Simulation summary

| formula | symmetry | system | theory | remark | result | experimental value |
|---|---|---|---|---|---|---|
| NaPb2O6I | P21/c | N substituting for O (site 3 of 3), 1 in 24 | r2SCAN | - | substitution energy E_sub 4.73 eV | - |
| orthorhombic silver gallium sulfide | - | - | AK13 | - | hole effective mass (harmonic mean over directions) 0.888 m_e | - |
| orthorhombic AgCNS | Pnnm | - | r2SCAN | - | a 6.942 Å; unit-cell parameter b 11.26 Å | a = 7.043, b = 11.219, c = 4.083 Å (diffraction, on the paper's own axes) |
| GaAlBAs3 | Pm | substitutional Si impurity at the As site (site 6 of 6), 1 in 24 | HSE06 | - | computed widest band gap in the vicinity of the Fermi level 0.966 eV; computed gap between the highest occupied and lowest unoccupied levels 0.000 eV | - |
| lead tin selenide PbSnSe2 | P4/nmm | - | MS0 | doubtful: it includes the strain energy of another functional's geometry | heat of formation -0.42 eV/atom | - |
| Fr2TaOCl5 | I4mm | - | SOGGA | - | hole effective mass (harmonic mean over directions) 2.385 m_e | - |
| wurtzstannite Cu2HgGeS4 | - | substitutional Si impurity at the Ge site, 1 in 4 | HSE06 | doubtful: the cell isn't fully relaxed | computed widest band gap in the vicinity of the Fermi level 1.355 eV; computed gap between the highest occupied and lowest unoccupied levels 1.355 eV | undoped Cu2HgGeS4 (high-temperature orthorhombic, Pmn21): band gap = 1.6 eV |
| La3Rh2PtSn3 | P-62m | (10-10) surface, 19.4 Å film | HSE06 | - | computed band gap 0.00 eV | - |
| rubidium silver bromide Rb2AgBr3 | Pnma | substitutional Pb impurity at the Ag site, 1 in 8 | optPBE-vdW | - | M_tot per cell 1 μB; largest single-site spin moment (m_max) 0.300 μB | - |
| B-V2O5 | C2/c | Zr substituting for V, 1 in 8 | r²SCAN+rVV10 | - | computed widest band gap in the vicinity of the Fermi level 1.930 eV; computed gap between the highest occupied and lowest unoccupied levels 0.000 eV | undoped V2O5 (Pmmn): band gap = 2.2 eV |
| intermetallic Y2FeAl4Ga2 | I4/mmm | - | MACE-MPA-0 (machine-learned potential) | - | V/N 18.2 Å3/atom | - |
| intermetallic Ta5Ru | Cmmm | (0 1 0)-oriented surface, 6.8 Å film | vdW-DF2 | doubtful: it includes the strain energy of another functional's geometry | E_surf 2.29 J m-2 | - |
| cesium nickel fluoride CsNi2F6 | I41/amd | neutral F-site vacancy, 36-atom cell | HSE12s | - | M_tot per cell 13 μB; largest single-site spin moment (m_max) 1.730 μB | - |
| intermetallic Ti2Pd2GaBi | I-42d | - | HSE06 | - | computed minimum direct band gap 0.689 eV | - |
| zirconium tin selenide ZrSn3Se8 | P2/m | - | SOGGA | doubtful: it includes the strain energy of another functional's geometry | heat of formation -0.56 eV/atom | - |
| barium iron carbide BaFe2C2 | I4/mmm | substitutional Al impurity at the Fe site, 1 in 10 | LDA | - | density of electronic states g(E) within roughly 0.4 eV on either side of the Fermi level 0.618 states/eV per atom | - |
| nickel copper germanide Ni6CuGe | P-6m2 | neutral Ni-site vacancy (site 2 of 2), 24-atom cell | r2SCAN | doubtful | M_tot per cell 6.473 μB | - |
| Ti2Mn3Si | P63/mmc | neutral Mn vacancy, 36-atom cell | HSE06 | - | density of electronic states g(E) within roughly 0.4 eV on either side of the Fermi level 0.564 states/eV per atom | - |
| Ta3W3C2N4 | P3m1 | V substituting for W (site 2 of 3), 16.7% V | r2SCAN | - | a 2.916 Å; cell parameter along the c axis 17.05 Å; average distance from the impurity site to the 6 nearest atoms 2.145 Å; per-atom volume change ΔV/V0 -0.919 % | - |
| cobalt palladium sulfide Co8PdS8 | I4/mmm | substitutional Zn impurity at the Co site, 1 in 16 | BEEF-vdW | doubtful: it includes the strain energy of another functional's geometry | substitution energy E_sub 0.96 eV | - |
| cesium mercury indium selenide CsHg2InSe4 | I222 | (0 1 0)-oriented surface, 12.6 Å film | HSE06 | - | electron affinity (EA) 3.67 eV | - |
| intermetallic Ba3Sc2Bi4 | C2/m | neutral Ba-site vacancy (3-fold site), 27-atom cell, from the pure elements | r2SCAN | doubtful | defect formation energy 4.04 eV | - |
| magnesium scandium aluminum oxide MgScAlO4 | Imma | neutral Sc-site vacancy, 28-atom cell, from the pure elements | TM | doubtful: it includes the strain energy of another functional's geometry | defect formation energy 12.45 eV | - |
| Mo2STe3 | C2/m | nanosheet, 1 layer | HISS+SOC | doubtful | electron affinity (EA) 4.21 eV | - |
| lanthanum cobalt aluminum oxide La2CoAlO6 | R-3 | - | MACE-MPA-0 (machine-learned potential) | - | V/N 11.6 Å3/atom | - |
| WSSe | Pnnm | - | DD-RSH-CAM | - | computed widest band gap in the vicinity of the Fermi level 1.498 eV; computed gap between the highest occupied and lowest unoccupied levels 1.498 eV | WSSe (P3m1): optical gap = 1.84 eV (film, 1 layer, photoluminescence band centre) |
| CaLa4Te5 | I4/mmm | neutral La vacancy (site 1 of 2), 50-atom cell, from the pure elements | r²SCAN+SOC | doubtful: it includes the strain energy of another functional's geometry | defect formation energy 1.45 eV | - |
| YNbAsO | P4/nmm | (1 0 0)-oriented surface, 3.9 Å film | HSE06 | - | computed band gap 0.00 eV | - |
| La3AuGa2 | P4/mmm | (110) surface, 7.9 Å film | rMS-RPBEl | - | electron work function 2.93 eV | - |
| Zr3TiW2Si4 | Amm2 | - | PBEsol+DMFT | - | maximum dynamically screened moment of a d shell in the paramagnetic state 0.055 μB; max. d-shell μ_inst 1.602 μB; effective mass enhancement 1.027 | - |
| ilmenite-type calcium stannate | - | (11-20)-oriented surface, 11.0 Å film | r²SCAN+rVV10 | - | electron affinity (EA) 3.68 eV | - |
| RhTe6I3 | R-3c | substitutional Ni impurity at the Rh site, 1 in 4 | vdW-DF-C09 | doubtful: it includes the strain energy of another functional's geometry | substitution energy E_sub 1.47 eV | - |